## Pb₂TiReO₆ (Fm3̄m)
DFT-PBE results
volume: 13 Å³ per atom

## MnCoF₂Cl₂ (Cmmm)
DFT (LDA) results
volume: 14 Å³ per atom

## SrPbTi₂O₆ (P4/mmm), -2% biaxial strain in the (001) plane
MACE-MPA-0 (machine-learned potential) results
energy relative to the unstrained cell: 10.79 meV/atom
mean in-plane stress, positive in tension: -7.277 GPa

## MgHg2SeTe2 (P3m1)
revPBE+D3 results
volume: 32 Å³ per atom

## ScCu₂ (I4/mmm)
PBEsol+SOC results
theoretical band gap: 0.0 eV

## ordered Mg₀.₅Zn₀.₅O (P3m1), P3m1 order with 17% unlike pairs
SCAN results
remark: doubtful: it includes the strain energy of another functional's geometry
formation energy: -2.3 eV per atom

## rock-salt ScN (Fm-3m), +2% biaxial strain in the (001) plane, other dimensions held
DFT-PBE results
remark: without LO-TO splitting
highest zone-center phonon: 286 cm⁻¹
lab value: ScN (Fm-3m): highest zone-centre phonon 340.7 cm⁻¹ (film, spectroscopic ellipsometry)

## Fe₂PtNi (R3̄m)
DFT (LDA) results
density of states within about 0.2 eV of the Fermi level: 0.881 states/eV per atom
mean Fermi velocity: 3.542 10⁵ m/s
spin polarisation near the Fermi level: -57.43 %
largest spin moment on one atom: 2.668 μB

## Na₂LiF₃ (P3̄m1), -1% biaxial strain in the (0001) plane
RPBE results
energy relative to the unstrained cell: 0.797 meV/atom
mean in-plane stress, positive in tension: -0.982 GPa

## HgZnTe2 (P-4m2)
revPBE+D3(BJ) results
volume: 31 Å³ per atom

## Si, sheet
DFT-PBE results
work function: 4.7 eV

## TiSiO4 (Cmmm), -3% biaxial strain in the (001) plane
PET-MAD-S 1.6 (machine-learned potential) results
volume: 9 Å³ per atom

## NaCoHf₂F₁₁ (C2/m)
PBE+U results
lattice constant a: 9.158 Å
lattice constant b: 6.769 Å
lattice constant c: 7.783 Å
β of the conventional cell: 115.8 °

## CdCu₃O₄ (Pm)
MACE-MPA-0 (machine-learned potential) results
volume: 13 Å³ per atom

## elpasolite Cs₂LiLaI₆
DFT-r2SCAN results
density: 4.243 g/cm³
mean distance to the nearest neighbour: 3.266 Å
lattice constant a: 12.24 Å
mean distance from the I site to its 2 nearest neighbours: 3.061 Å
lab value: Cs2LiLaI6 (elpasolite, Fm-3m): density 4.3 g/cm³ (approximate value, Ce-doped)

## ordered Zr₀.₂₅Ti₀.₇₅O₂ (P2), at 10 GPa
DFT-PBEsol results
remark: without LO-TO splitting
highest zone-center phonon: 827 cm⁻¹